1. rhombohedral NH₄GeI₃ (space group No. 160): DD-r2SCANH with spin-orbit coupling calculated band gap E_g 1.12 eV
2. orthorhombic CsNaPtP₂ (space group No. 63): hybrid DFT (HSE06) calculated band gap E_g 0.96 eV
3. orthorhombic Na₂PtH₃ (space group No. 71): DFT-PBEsol calculated band gap E_g 0.00 eV
4. monoclinic SrSnP₂Se₆ (space group No. 4): hybrid DFT (HSE06) calculated band gap E_g 2.66 eV
5. rhombohedral La₂GeBr₂ (space group No. 166): hybrid DFT (HSE06) calculated band gap E_g 0.76 eV
6. trigonal W₄P₄Se₅S₆ (space group No. 143): hybrid DFT (HSE06) calculated band gap E_g 2.01 eV
7. triclinic Pb₂(BO₃)F (space group No. 1): hybrid DFT (HSE06) calculated band gap E_g 4.13 eV
8. monoclinic PbHgBr₃ (space group No. 12): hybrid DFT (HSE06) calculated band gap E_g 2.59 eV
9. triclinic Ag₃HgAsO₄ (space group No. 1): DFT (r2SCAN) calculated band gap E_g 1.28 eV
10. triclinic Hg₅Sn₂F₁₂ (space group No. 2): r2SCAN+rVV10 calculated band gap E_g 2.56 eV
11. AgI (space group F-43m): an optimally tuned hybrid with spin-orbit coupling calculated band gap E_g 3.07 eV; vs observed: band gap 2.8 eV (zincblende)
12. tetragonal WOBr₃ (space group No. 102): hybrid DFT (HSE06) calculated band gap E_g 1.27 eV
13. BaPd2Sn2 (space group P4/nmm): DFT (r2SCAN) calculated band gap E_g 0.00 eV
14. orthorhombic W₂O₅Cl₂ (space group No. 35): hybrid DFT (HSE06) calculated band gap E_g 2.61 eV
15. ZrTiTe4 (space group P2/m): hybrid DFT (HSE06) calculated band gap E_g 0.00 eV
16. orthorhombic SbF₃ (space group No. 40), start: r²SCAN: GW (G0W0@r2SCAN) calculated band gap E_g 7.52 eV; vs observed: optical gap 4.3 eV (UV-vis-NIR absorption edge)